Computed values

formula & space group & case & theory & remark & result & experiment \\
\hline
ThOs2B2 & Fddd & - & SevenNet-l3i5 (machine-learned potential) & - & volume 15 Å³ per atom & - \\
Mg3CdO4 & Pm-3m & -0.5% biaxial strain in the (111) plane & PBE & - & mean electron mass 0.25 electron masses & - \\
ZrMoRuAu & F-43m & at 2 GPa & PBE & - & volume 17 Å³ per atom & - \\
Ni$_2$Co$_2$Nb$_3$Si$_5$ & Pmm2, no. 25 & - & PBE & - & density 6.141 g/cm³; mean distance to the nearest neighbour 2.392 Å; lattice constant a 3.885 Å; lattice constant b 3.975 Å; lattice constant c 11.46 Å; mean distance from the Nb site to its 10 nearest neighbours 2.677 Å & - \\
Al$_3$InP$_2$As$_2$ & R3m, no. 160 & - & PBE+D3 & - & calculated band gap 1.5 eV & - \\
GaInSe$_2$ & R3m, no. 160 & - & PBE+D3(BJ) & - & density 5.298 g/cm³; mean distance to the nearest neighbour 2.572 Å; lattice constant a 3.898 Å; lattice constant c 24.48 Å; mean distance from the Se site to its 3 nearest neighbours 2.574 Å & - \\
GdNiGa2 & Cmmm & - & PBE & - & net moment 1.8 μB per atom & - \\
AlScN$_2$ & R3m, no. 160 & biaxially strained by +1.5% in the (10$\bar{1}$0) plane & PBEsol & - & static permittivity 11 & - \\
Sn$_3$HfO$_8$ & C222, no. 21 & - & r2SCAN & - & mean electron mass 0.34 electron masses & - \\
CuPtNb$_2$ & P4/mmm, no. 123 & - & PBE & without LO-TO splitting & top optical phonon 211 cm⁻¹ & - \\
zinc-blende indium mononitride & - & biaxially strained by -1.6% in the (001) plane & PBEsol & - & density 7.009 g/cm³; mean distance to the nearest neighbour 2.149 Å; shortest distance from N to its first shell of neighbours 2.149 Å; longest distance from N to its first shell of neighbours 2.149 Å; strain normal to the (001) plane 2.117 % & unstrained InN (cubic, F-43m): density = 6.97 g/cm³ (X-ray) \\
Li$_2$HOI & Pnma, no. 62 & - & PBEsol & - & lowest optical phonon at the zone centre (negative if imaginary) 25.73 cm⁻¹ & - \\
ReWS$_4$ & P$\bar{6}$m2, no. 187 & - & PBE+D3(BJ) & - & density 8.060 g/cm³; mean distance to the nearest neighbour 2.402 Å; lattice constant a 3.142 Å; lattice constant c 12.01 Å; mean distance from the Re site to its 6 nearest neighbours 2.397 Å & - \\
InTiZrC & P$\bar{6}$m2, no. 187 & - & r2SCAN & - & energy of formation -0.8 eV per atom & - \\
V$_4$Sr$_3$BaO$_{12}$ & P4/mmm, no. 123 & - & r2SCAN & - & largest spin moment on one atom 1.110 μB & - \\
rutile-type zirconium oxide & - & biaxially strained by -2.25% in the (001) plane & rigid-ion Morse (force field) & - & volume 12 Å³ per atom & unstrained ZrO2 (P21/c): volume = 11.88 Å³/atom (diffraction) \\
Y$_4$PTe$_3$ & Pm$\bar{3}$m, no. 221 & - & PBE & - & bulk modulus 67 GPa & - \\
SnSi$_4$C$_5$ & P3m1, no. 156 & +4.5% uniaxial deformation along [11$\bar{2}$0] & PBEsol & - & static permittivity 12 & - \\
CSi$_7$ & Pm, no. 6 & -4.5% uniaxial deformation along [100] & r2SCAN & - & lattice constant a 5.763 Å; lattice constant b 3.644 Å; lattice constant c 6.381 Å; density 2.585 g/cm³; mean distance to the nearest neighbour 2.111 Å; shortest distance from C to its first shell of neighbours 1.896 Å & - \\
TiTaSi$_2$ & Cmmm, no. 65 & biaxially strained by -2% in the (001) plane & PBEsol & - & lattice constant a 3.468 Å; lattice constant b 4.403 Å; lattice constant c 7.652 Å; density 8.101 g/cm³; mean distance to the nearest neighbour 2.564 Å; shortest distance from Ti to its first shell of neighbours 2.545 Å & - \\
MnTiSr$_2$O$_6$ & P4/mmm, no. 123 & - & PBEsol & not the ground state & energy of formation -2.8 eV per atom & - \\
Co6ZrNiGe5 & P-6m2 & - & PET-OMat-S (machine-learned potential) & - & energy of formation -0.2 eV per atom & - \\
marcasite-type FeSe2 & Pnnm & - & HSE03 & doubtful: the k-points may have missed a band edge, or a crossing of bands & calculated band gap 1.3 eV & band gap = 0.9 eV \\
Zn$_2$SeTe & R3m, no. 160 & - & PBEsol & without LO-TO splitting & top optical phonon 212 cm⁻¹ & - \\